DFT results

As measured, Rb2PtC2 (P-3m1) has a volume of 26.08 Å³/atom (diffraction).
Q: What does r2SCAN+rVV10 give for Rb₂PtC₂ (rubidium platinum carbide) [#164]?
A: The cell volume per atom is 25.6 Å^3/atom.

Q: What does r2SCAN+U+rVV10 give for FeZn₂OCl₅ [#25]?
A: The cell volume per atom is 21.1 Å^3/atom.

Task: estimate the PBE result for double perovskite TaAlSr₂O₆ (non-spin-polarized).
Answer: cell volume per atom 12.1 Å^3/atom

Experiment gives NiCl2 (R-3m) a band gap of 4.7 eV (single crystal, 100 K, photoconductivity).
Task: estimate the r2SCAN+rVV10 result for NiCl₂ (nickel chloride) [#227].
Answer: theoretical min. direct gap 2.68 eV